Calculated properties

Ca2Ir3Ga (R-3m), (0001) surface | RPBE | adsorption energy of whole N2 in RPBE: -0.15 eV
MnO6Pt2 (Pnnm) | r2SCAN+U | volume: 10.3 Å³ per atom
Ga3PbTe4 (C2/m) | r2SCAN+rVV10 | mean surface energy of the equilibrium shape: 0.25 J/m² | share of the equilibrium shape on its main form of face: 31 % | flatness of the equilibrium shape: 1.66 | elongation of the equilibrium shape: 2.31 | sphericity of the equilibrium shape: 0.78 | formation energy of a 5 nm particle: -0.320 eV per atom
AlLaO6Te (P-31c) | r2SCAN+rVV10 | shear modulus: 67 GPa | Young's modulus: 174 GPa
Cd4HgSe4Te2Zn (C2) | r2SCAN+rVV10 | shear modulus: 16 GPa | Young's modulus: 43 GPa
BaCa3Mg8N8 (P-3m1) | an estimate of Ce³⁺'s light (PBEsol ΔSCF and a learned potential's force constants) | estimated Stokes shift of Ce³⁺: 0.29 eV | estimated width of each of Ce³⁺'s two emission bands at 300 K: 221 meV
Mo6N23Ti18 (Pmmm) | r2SCAN meta-GGA | volume: 9.7 Å³ per atom
GaN6Sc6 (P4/nmm) | r2SCAN meta-GGA | formation energy: -1.94 eV per atom
eta2-AlCu, (010) face | RPBE | surface energy: 1.09 J/m²
Ag24Al6F48GdIn (P1) | r2SCAN meta-GGA (remark: the magnetic order is undecided) | magnetic moment: 0.09 μB per atom
Ba3Ge2Se2 (P2/c) | HSE06 hybrid DFT | calculated band gap: 0.83 eV
NbO6Re (P21) | r2SCAN+rVV10 | bulk modulus: 75 GPa
spodumene (AlLiO6Si2) | r2SCAN meta-GGA | density: 3.17 g/cm³ | energy above competing phases: 7 meV/atom | cohesive energy: 6.18 eV/atom; vs experiment: density 3.18 g/cm³ (spodumene, single crystal)
B6MoO12 (R-3), face: (0 2 1) | r2SCAN meta-GGA | surface energy of the lowest termination of (021): 0.30 J/m²
Ca2O2Sn (P4/nmm) | r2SCAN+rVV10 | formation energy: -2.47 eV per atom
BC15Ga15OV48 (P1) | r2SCAN meta-GGA | magnetic moment: 0.00 μB per atom
CsGaSe3 (R-3) | r2SCAN+rVV10 | volume: 33.2 Å³ per atom; vs experiment: CsGaSe3 (P21/c): volume 32.34 Å³/atom (diffraction)
In3Ni2Pt3Sb2Zr5 (C2), neutral In vacancy defect | r2SCAN meta-GGA | change of the net moment by a vacancy: 0.00 μB
inverse spinel CuGa2O4 (P4122), (110) face, slab: large | the study of adsorption in HSE06+D4 (starting from r2SCAN's structures) | adsorption energy of NH3 by HSE06+D4: -1.36 eV
MnFe5Al4 (Pmmm) | r2SCAN meta-GGA | magnetic moment: 0.00 μB per atom
S6Ta3Ti (P6322) | r2SCAN+rVV10 | density: 7.30 g/cm³ | energy above competing phases: -35 meV/atom | cohesive energy: 6.27 eV/atom | states at Fermi level: 0.08 per eV per atom
Zr4Mn3Fe3Si2 (P-6m2) | r2SCAN, by a search for non-collinear orders | net moment with spins free to turn: 5.50 μB per formula unit
GaTe4Tm5 (C2/m) | r2SCAN meta-GGA (remark: 4f levels left out) | calculated band gap: 0.00 eV
V7SiO20 (P1), no spin | r2SCAN+U | volume: 13.7 Å³ per atom